First-principles data

Cu3NbS2Se2 (space group Cmm2), (001)-plane biaxial strain: -0.5%; DFT-r2SCAN; unit cell dimension a 7.724 Å; b lattice parameter 7.969 Å; cell length c 5.579 Å; ρ 4.889 g/cm^3; average nearest-neighbor distance 2.350 Å; d_min(Se–first shell) 2.439 Å
PW (space group P-6m2); DFT-PBE; unit cell dimension a 3.247 Å; cell length c 3.213 Å; ρ 12.16 g/cm^3; average nearest-neighbor distance 2.469 Å; d_min(W–first shell) 2.469 Å; first-shell W bond distance (max.) 2.469 Å; vs experimental value: PW (MnP-type, Pnma): density 12.3 g/cm³
CoPdSnTi (space group F-43m), under 15 GPa; DFT-PBEsol; unit cell dimension a 6.054 Å; ρ 9.934 g/cm^3; average nearest-neighbor distance 2.622 Å; average of the 8 shortest interatomic distances from the Co site 2.622 Å
O5Ta2 (space group Cmmm); DFT-PBE; unit cell dimension a 3.866 Å; b lattice parameter 13.14 Å; cell length c 3.886 Å; ρ 7.434 g/cm^3; average nearest-neighbor distance 1.947 Å; d_min(Ta–first shell) 1.912 Å; vs experimental value: O5Ta2 (phase not stated): density 8.2 g/cm³ (printed as specific gravity)
O8SiSnZr2 (space group I-4m2), (001)-plane biaxial strain: +2%; DFT-PBE; unit cell dimension a 6.939 Å; cell length c 6.357 Å; ρ 4.961 g/cm^3; average nearest-neighbor distance 1.866 Å; d_min(Sn–first shell) 1.944 Å; first-shell Sn bond distance (max.) 1.944 Å
Sb2Se3 (space group Pnma), -0.75% uniaxial strain along [010]; PBE+D3(BJ); unit cell dimension a 11.70 Å; b lattice parameter 3.959 Å; cell length c 11.35 Å; ρ 6.072 g/cm^3; average nearest-neighbor distance 2.690 Å; d_min(Sb–first shell) 2.642 Å; vs experimental value: Sb2Se3 (orthorhombic, Pnma): a = 11.741, b = 3.962, c = 11.585 Å (40 K, Pnma setting, powder XRD, on the paper's own axes); unstrained Sb2Se3 (Pnma): density 5.81 g/cm³ (300 K)
GeHf2Si (space group Pmmm); DFT-PBE; unit cell dimension a 3.792 Å; b lattice parameter 3.929 Å; cell length c 4.960 Å; ρ 10.28 g/cm^3; average nearest-neighbor distance 2.730 Å
Ge3N8Si3 (space group Pm), under uniaxial strain of -1% in the [001] direction; DFT-PBEsol; unit cell dimension a 7.827 Å; b lattice parameter 2.999 Å; cell length c 7.769 Å; ρ 4.331 g/cm^3; average nearest-neighbor distance 1.767 Å; d_min(N–first shell) 1.733 Å
Ru9Ta2W (space group P4/mmm), (001)-plane biaxial strain: -0.5%; DFT-PBEsol; unit cell dimension a 3.819 Å; cell length c 11.61 Å; ρ 14.27 g/cm^3; average nearest-neighbor distance 2.692 Å; d_min(W–first shell) 2.684 Å; first-shell W bond distance (max.) 2.701 Å
P2W (space group C2/m), (100)-plane biaxial strain: -1%; DFT-PBEsol; unit cell dimension a 8.479 Å; b lattice parameter 3.118 Å; cell length c 7.378 Å; ρ 9.550 g/cm^3; average nearest-neighbor distance 2.372 Å; d_min(P–first shell) 2.187 Å; vs experimental value: P2W (alpha, monoclinic OsGe2-type, C2/m): a = 8.49, b = 3.162, c = 7.456 Å (single crystal, single-crystal X-ray diffraction, on the paper's own axes); unstrained P2W (α, C2/m): density 9.3 g/cm³
GeO6Si2 (space group C2), (001)-plane biaxial strain: -2%; DFT-PBEsol; unit cell dimension a 8.483 Å; b lattice parameter 4.823 Å; cell length c 5.564 Å; ρ 3.280 g/cm^3; average nearest-neighbor distance 1.649 Å; d_min(Ge–first shell) 1.756 Å
AlB2N3 (space group Cmc21), under 12 GPa; DFT-r2SCAN; unit cell dimension a 2.687 Å; b lattice parameter 14.49 Å; cell length c 4.289 Å; ρ 3.603 g/cm^3; average nearest-neighbor distance 1.594 Å; d_min(Al–first shell) 1.796 Å